| Compound | Space group | Method | Result | lab value |
|---|---|---|---|---|
| C12H17MnN3 | No. 2 | HSE06 | theoretical Eg^dir 4.11 eV | - |
| SrZnCr(PO4)2 | No. 2 | r2SCAN+U | theoretical Eg^dir 2.43 eV | - |
| Rb2LiGeI5 | No. 36 | r2SCAN+rVV10 | theoretical Eg^dir 2.55 eV; theoretical E_gap with SO coupling 2.24 eV | - |
| BaAg2SiTe2S2 | Fmm2 | HSE06 | theoretical Eg^dir 1.76 eV; theoretical E_gap with SO coupling 1.72 eV; theoretical minimum direct band gap with spin-orbit coupling 1.74 eV | - |
| tetragonal PbO | - | GW (G₀W₀@r2SCAN) | theoretical Eg^dir 3.33 eV; spectral weight of the quasiparticle peak at the VBM 0.77; quasiparticle weight at the conduction band minimum 0.82; theoretical E_gap with SO coupling 2.18 eV; theoretical minimum direct band gap with spin-orbit coupling 3.34 eV | smallest direct gap 2.84 eV (300 K, optical absorption), band gap 1.9 eV (tetragonal, indirect) |
| stannite Cu2ZnGeSe4 | I-42m | HSE06 | theoretical Eg^dir 0.81 eV; theoretical E_gap with SO coupling 0.72 eV; theoretical minimum direct band gap with spin-orbit coupling 0.72 eV | Cu2ZnGeSe4 (I-4): band gap 1.38 eV (powder, diffuse reflectance) |
| LiInSnF6 | No. 163 | HSE06 | theoretical Eg^dir 4.75 eV; theoretical E_gap with SO coupling 4.40 eV; theoretical minimum direct band gap with spin-orbit coupling 4.73 eV | - |
| Ti2S3 | No. 12 | HSE06 | theoretical Eg^dir 0.52 eV | - |